Simulation summary

| Crystal | Space group | System | lab value | Functional | Remark | top zone-centre optical mode [cm⁻¹] |
|---|---|---|---|---|---|---|
| InGaNAs | Pm | - | - | r2SCAN | without LO-TO splitting | 533 |
| ordered AlP₀.₄As₀.₄Sb₀.₂ | I4̄m2 | - | - | PET-OMat-S (machine-learned potential) | without LO-TO splitting | 419 |
| copper phosphide (Cu₂P) | Fm3̄m | - | - | SG4 | without LO-TO splitting | 299 |
| Ta2Ni | Fmmm | - | - | HSEsol | without LO-TO splitting | 227 |
| Ta-Mo-Pt compound Ta₃Mo₃Pt₂ | R32 | - | - | r2SCAN | without LO-TO splitting | 263 |
| Mo-Pt-Cu compound MoPt₂Cu | P4/mmm | - | - | r2SCAN | without LO-TO splitting | 237 |
| CmPt₂ | Fd3̄m | - | - | PBEsol | without LO-TO splitting | 231 |
| MgTi₂O₅ (magnesium dititanate) | Cmcm | - | highest zone-centre phonon = 784 cm⁻¹ (at room temperature, by Raman spectroscopy, on a powder) | PBEsol | without LO-TO splitting | 974 |
| rubidium lithium mercury fluoride (RbLiHgF₆) | P312 | - | - | HISS | doubtful: the run may have ended in a false, metastable or unconverged electronic or spin state; without LO-TO splitting | 1209 |
| V-Pd-Pt compound VPd₂Pt | P4/mmm | -0.8% biaxial strain in the (100) plane | - | SevenNet-l3i5 (machine-learned potential) | without LO-TO splitting | 227 |
| calcium aluminum selenide (Ca₂Al₂Se₅) | P3̄m1 | - | - | PBEsol+D3(BJ) | without LO-TO splitting | 474 |
| Sr₂OIBr | Ima2 | -1.5% biaxial strain in the (100) plane | - | PBEsol | without LO-TO splitting | 459 |
| CuAu2NiIn | P3m1 | - | - | PBEsol | without LO-TO splitting | 213 |
| ordered In₀.₈Ga₀.₂P₀.₈As₀.₂ | I4̄m2 | at 2 GPa | - | PET-OMat-S (machine-learned potential) | without LO-TO splitting | 336 |
| CuAl₃As₂Te₂ | P4̄m2 | - | - | PBEsol | without LO-TO splitting | 370 |
| strontium mercury oxide (Sr₂HgO₃) | R3̄m | - | - | PBEsol | without LO-TO splitting | 666 |
| strontium zinc oxide (Sr₃ZnO₄) | Cmmm | - | - | PBEsol | without LO-TO splitting | 486 |
| pyrite-type SiO2 | Pa-3 | at 1.5 GPa | SiO2 (rutile (stishovite), P42/mnm) at ambient pressure: highest zone-centre phonon = 967 cm⁻¹ (Raman scattering) | vdW-DF3-opt1 | without LO-TO splitting | 808 |
| potassium strontium thallium chloride (KSrTlCl₆) | P312 | - | - | r2SCAN+D4 | without LO-TO splitting | 243 |
| tin niobium oxide (Sn₂Nb₂O₇) | C2/m | - | - | PBEsol | without LO-TO splitting | 807 |
| Sr₂Sb₂O₂S₃ | C2/m | - | - | r2SCAN | without LO-TO splitting | 647 |
| niobium sulfide (Nb₂S₅) | C2/c | - | - | PBEsol | without LO-TO splitting | 437 |
| hcp Ag | P63/mmc | - | - | EAM (force field) | without LO-TO splitting | 172 |
| rubidium cesium rhodium fluoride (Rb₂CsRhF₆) | Fm3̄m | - | - | optB88-vdW | without LO-TO splitting | 537 |